First-principles data

PBEsol gives hexagonal In2GaAlSe6 (P-6m2, #187) an atomic volume of 24.3 A^3/atom. PBEsol gives monoclinic Ti2GaSeS2 (C2, #5) an atomic volume of 16.2 A^3/atom. PBEsol gives hexagonal ordered Sn0.5Ge0.5 (P63/mmc, #194) an atomic volume of 23.8 A^3/atom. PBEsol predicts that monoclinic ordered IrGe0.25Si0.75 (Pm, #6) has an atomic volume of 14.4 A^3/atom. Stillinger-Weber (force field) predicts that monoclinic Cd4Zn4STe7 (Cm, #8) (-2% biaxial strain in the (100) plane) has an atomic volume of 29.2 A^3/atom. LDA gives hexagonal Ta2Nb2ZrMoN6 (P-6, #174) an atomic volume of 11.2 A^3/atom. GFN1-xTB (tight binding) predicts that trigonal ordered In0.5Ga0.5N (P3m1, #156) (-1% biaxial strain in the (10-10) plane) has an atomic volume of 14.8 A^3/atom. In the lab, Zr0.5Ti0.5Se2 (P2/m) at ambient pressure shows a volume of 23.13 Å³/atom (diffraction). PBE predicts that tetragonal ordered Zr0.5Ti0.5Se2 (P-4m2, #115) (at 3 GPa) has an atomic volume of 22.6 A^3/atom. Experimentally, KCl (Fm-3m) at ambient pressure has a volume of 30.94 Å³/atom (diffraction). r2SCAN+rVV10 predicts that rock-salt KCl (Fm-3m) (at 4 GPa) has an atomic volume of 26.5 A^3/atom. PBE predicts that BaSrAl7Ge (P4mm) (+1% biaxial strain in the (001) plane) has an atomic volume of 23.3 A^3/atom. PBE predicts that L11 NiCu has an atomic volume of 11.3 A^3/atom. MACE-MPA-0+D3(BJ) (machine-learned potential) predicts that PbSiN2 (P3m1) (+1% biaxial strain in the (0001) plane) has an atomic volume of 16.1 A^3/atom.